BC18OF15 (P-1): calculated and measured properties

### Volume
| source | value | notes |
|---|---|---|
| r2SCAN+rVV10 | 11.55 Å³/atom | calculated |
| measured | 12.62 Å³/atom | 173 K, diffraction |